r²SCAN+rVV10 gives TlCu2Se2 (I4/mmm) a formation energy of -0.31 eV/atom. When it is measured, the formation enthalpy is -118.6 kJ/mol (298 K, EMF of cells with a Cu+ solid electrolyte).